When tetragonal BeCdGe₂Sb₄ [I4̄] is calculated with r²SCAN, the r2SCAN Boltzmann-transport lattice thermal conductivity κ_l along the best-conducting direction at 300 K is 12.79 W/m·K.

When ScInO3 [P63cm] is calculated with r²SCAN, the r2SCAN Boltzmann-transport lattice thermal conductivity κ_l along the best-conducting direction at 300 K is 3.65 W/m·K and the lattice thermal conductivity enhancement on isotopic purification at 300 K (r2SCAN) is 0.56 %.

We ran r2SCAN+rVV10 on tetragonal Ag₂GaBS₄ [I4̄] and found that its r2SCAN Boltzmann-transport lattice thermal conductivity κ_l along the best-conducting direction at 300 K is 1.01 W/m·K.

When tetragonal Sc₃InS₆ [I4₁/amd] (temperature: 300, grain: 50) is calculated with r²SCAN, the r2SCAN Boltzmann-transport lattice thermal conductivity κ_l along the best-conducting direction at 300 K is 6.33 W/m·K, the κ_L (avg., isotopically pure, 300 K, r2SCAN-BTE) is 6.12 W/m·K, the four-phonon scattering fraction for heat-carrying modes at 300 K from the Boltzmann transport equation with r2SCAN is 5.0 %, the mean free path above which phonons carry half of the heat at 300 K (Boltzmann transport, r²SCAN) is 129.6 nm, the κ_lat along the a axis at 300 K from the phonon Boltzmann equation in r2SCAN is 6.33 W/m·K and the κ_ph(300 K) parallel to b from the Peierls–Boltzmann equation at the r²SCAN level is 6.33 W/m·K.

When tetragonal AgCuCdGeSe₄ [I4̄] is calculated with r²SCAN, the r2SCAN Boltzmann-transport lattice thermal conductivity κ_l along the best-conducting direction at 300 K is 1.31 W/m·K.

We ran r²SCAN on orthorhombic Sr₃Hf₂O₇ [Cmc2₁] (temperature: 300) and found that its r2SCAN Boltzmann-transport lattice thermal conductivity κ_l along the best-conducting direction at 300 K is 2.77 W/m·K, its κ_L (avg., isotopically pure, 300 K, r2SCAN-BTE) is 2.50 W/m·K, its four-phonon scattering fraction for heat-carrying modes at 300 K from the Boltzmann transport equation with r2SCAN is 11.0 %, its mean free path above which phonons carry half of the heat at 300 K (Boltzmann transport, r²SCAN) is 27.0 nm, its κ_lat along the a axis at 300 K from the phonon Boltzmann equation in r2SCAN is 2.16 W/m·K and its κ_ph(300 K) parallel to b from the Peierls–Boltzmann equation at the r²SCAN level is 2.56 W/m·K.

We ran r²SCAN on CuIn5Se4S4 [P-42m] and found that its r2SCAN Boltzmann-transport lattice thermal conductivity κ_l along the best-conducting direction at 300 K is 4.45 W/m·K.

When GaAl4Sb5 [I-4] (temperature: 300) is calculated with r2SCAN+rVV10, the r2SCAN Boltzmann-transport lattice thermal conductivity κ_l along the best-conducting direction at 300 K is 40.59 W/m·K, the κ_L (avg., isotopically pure, 300 K, r2SCAN-BTE) is 40.75 W/m·K, the four-phonon scattering fraction for heat-carrying modes at 300 K from the Boltzmann transport equation with r2SCAN is 13.8 %, the mean free path above which phonons carry half of the heat at 300 K (Boltzmann transport, r²SCAN) is 911.1 nm, the κ_lat along the a axis at 300 K from the phonon Boltzmann equation in r2SCAN is 40.59 W/m·K and the κ_ph(300 K) parallel to b from the Peierls–Boltzmann equation at the r²SCAN level is 40.59 W/m·K.

We ran r²SCAN on monoclinic lutetium disilicate [C2/m] (temperature: 300) and found that its r2SCAN Boltzmann-transport lattice thermal conductivity κ_l along the best-conducting direction at 300 K is 11.29 W/m·K, its κ_L (avg., isotopically pure, 300 K, r2SCAN-BTE) is 9.25 W/m·K, its four-phonon scattering fraction for heat-carrying modes at 300 K from the Boltzmann transport equation with r2SCAN is 10.7 %, its mean free path above which phonons carry half of the heat at 300 K (Boltzmann transport, r²SCAN) is 70.4 nm, its κ_lat along the a axis at 300 K from the phonon Boltzmann equation in r2SCAN is 10.94 W/m·K and its κ_ph(300 K) parallel to b from the Peierls–Boltzmann equation at the r²SCAN level is 7.26 W/m·K. When Lu2Si2O7 (C2/m) is measured, the thermal conductivity is 8.7 W/(m K) (polycrystal, 295 K, steady-state thermoreflectance).

When monoclinic ordered AgInTe₁.₅S₀.₅ [C2] is calculated with r2SCAN+rVV10, the r2SCAN Boltzmann-transport lattice thermal conductivity κ_l along the best-conducting direction at 300 K is 0.88 W/m·K.

When CdGa4Sb4S [R3m] is calculated with r²SCAN, the r2SCAN Boltzmann-transport lattice thermal conductivity κ_l along the best-conducting direction at 300 K is 13.78 W/m·K.

We ran r2SCAN+rVV10 on orthorhombic Mg₂ZnS₃ [Cmc2₁] (temperature: 300) and found that its r2SCAN Boltzmann-transport lattice thermal conductivity κ_l along the best-conducting direction at 300 K is 15.59 W/m·K, its κ_L (avg., isotopically pure, 300 K, r2SCAN-BTE) is 14.41 W/m·K, its four-phonon scattering fraction for heat-carrying modes at 300 K from the Boltzmann transport equation with r2SCAN is 9.8 %, its mean free path above which phonons carry half of the heat at 300 K (Boltzmann transport, r²SCAN) is 97.2 nm, its κ_lat along the a axis at 300 K from the phonon Boltzmann equation in r2SCAN is 12.45 W/m·K and its κ_ph(300 K) parallel to b from the Peierls–Boltzmann equation at the r²SCAN level is 13.46 W/m·K.

When monoclinic Mg₆SeS₅ [C2/m] is calculated with r²SCAN, the r2SCAN Boltzmann-transport lattice thermal conductivity κ_l along the best-conducting direction at 300 K is 6.69 W/m·K.

We ran r²SCAN on hafnium nickel stannide half-Heusler and found that its r2SCAN Boltzmann-transport lattice thermal conductivity κ_l along the best-conducting direction at 300 K is 19.07 W/m·K.

When triclinic Y₄Zr₃O₁₂ [P1̄] is calculated with r²SCAN, the r2SCAN Boltzmann-transport lattice thermal conductivity κ_l along the best-conducting direction at 300 K is 7.35 W/m·K.

We ran r²SCAN on trigonal LaPdSbO₆ [P312] and found that its r2SCAN Boltzmann-transport lattice thermal conductivity κ_l along the best-conducting direction at 300 K is 10.18 W/m·K.

When KYBeF6 [P21/m] is calculated with r²SCAN, the r2SCAN Boltzmann-transport lattice thermal conductivity κ_l along the best-conducting direction at 300 K is 1.51 W/m·K.

We ran r2SCAN+rVV10 on triclinic Sr₄TiN₄ [P1̄] and found that its r2SCAN Boltzmann-transport lattice thermal conductivity κ_l along the best-conducting direction at 300 K is 3.21 W/m·K.

We ran r²SCAN on pretulite (scandium orthophosphate) and found that its r2SCAN Boltzmann-transport lattice thermal conductivity κ_l along the best-conducting direction at 300 K is 22.28 W/m·K.

When trigonal Li₃DyP₂ [P3̄m1] is calculated with r²SCAN, the r2SCAN Boltzmann-transport lattice thermal conductivity κ_l along the best-conducting direction at 300 K is 4.59 W/m·K.

When orthorhombic SrY₂Se₄ [Pnma] is calculated with r2SCAN+rVV10, the r2SCAN Boltzmann-transport lattice thermal conductivity κ_l along the best-conducting direction at 300 K is 3.37 W/m·K.

When skutterudite Sn₃Ir₂S₃ [R3̄] is calculated with r²SCAN, the r2SCAN Boltzmann-transport lattice thermal conductivity κ_l along the best-conducting direction at 300 K is 10.95 W/m·K.

We ran r²SCAN on tetragonal calcium tungsten oxide [I4₁/a] and found that its r2SCAN Boltzmann-transport lattice thermal conductivity κ_l along the best-conducting direction at 300 K is 2.92 W/m·K.

When tetragonal AgZn₂GaSe₄ [I4̄2m] is calculated with r²SCAN, the r2SCAN Boltzmann-transport lattice thermal conductivity κ_l along the best-conducting direction at 300 K is 3.14 W/m·K and the lattice thermal conductivity enhancement on isotopic purification at 300 K (r2SCAN) is 1.14 %.

We ran r2SCAN+rVV10 on monoclinic LaCuTeS [P2₁/c] and found that its r2SCAN Boltzmann-transport lattice thermal conductivity κ_l along the best-conducting direction at 300 K is 2.59 W/m·K.

When BiGeTe3 [P-31m] is calculated with r2SCAN+rVV10, the r2SCAN Boltzmann-transport lattice thermal conductivity κ_l along the best-conducting direction at 300 K is 2.53 W/m·K.

When monoclinic ordered CdSiAs₀.₅P₁.₅ [C2] is calculated with r²SCAN, the r2SCAN Boltzmann-transport lattice thermal conductivity κ_l along the best-conducting direction at 300 K is 10.45 W/m·K.

We ran r²SCAN on trigonal AlSiCN [P3m1] and found that its r2SCAN Boltzmann-transport lattice thermal conductivity κ_l along the best-conducting direction at 300 K is 334.45 W/m·K.

When cubic ordered InSb₀.₂₅P₀.₇₅ [P4̄3m] is calculated with r2SCAN+rVV10, the r2SCAN Boltzmann-transport lattice thermal conductivity κ_l along the best-conducting direction at 300 K is 18.63 W/m·K.

When monoclinic MgHg₂Te₃ [Cc] is calculated with r²SCAN, the r2SCAN Boltzmann-transport lattice thermal conductivity κ_l along the best-conducting direction at 300 K is 0.60 W/m·K.

When cadmium tin diphosphide chalcopyrite is calculated with r2SCAN+rVV10, the r2SCAN Boltzmann-transport lattice thermal conductivity κ_l along the best-conducting direction at 300 K is 16.97 W/m·K.

When tetragonal CuInGeSe₄ [I4̄] is calculated with r2SCAN+rVV10, the r2SCAN Boltzmann-transport lattice thermal conductivity κ_l along the best-conducting direction at 300 K is 6.16 W/m·K and the relative increase in κ_ph at T = 300 K with all elements monoisotopic (r²SCAN including dispersion forces) is 1.46 %.